DFT results

Ag2SiO3 (silver metasilicate) [Cmcm]; HSE03; calculated energy band gap 2.1 eV
W2N (ditungsten nitride) [I41/amd]; DFT-PBE (remark: doubtful: it includes the strain energy of another functional's geometry); ΔEf -0.1 eV per atom [experiment: W2N (Fm-3m): formation enthalpy = -17 kcal/mol (298 K)]
glaserite-type K3NaCr2O8, at 6 gigapascals; DFT-PBE; cell length a 5.645 Å; lattice parameter c 7.321 Å; mass density 3.060 g/cc; mean nearest-neighbour (NN) spacing 1.894 Å; shortest Cr–neighbor distance in the first coordination shell 1.630 Å; longest Cr bond length in the first coordination shell 1.655 Å [experiment: K3NaCr2O8 (hexagonal, P-3m1) at ambient pressure: density = 2.767 g/cm³; K3NaCr2O8 (P-3m1) at ambient pressure: a = 5.857, c = 7.521 Å (diffraction)]
WTe2 (tungsten telluride), freestanding sheet; rev-vdW-DF2; calculated energy band gap 1.1 eV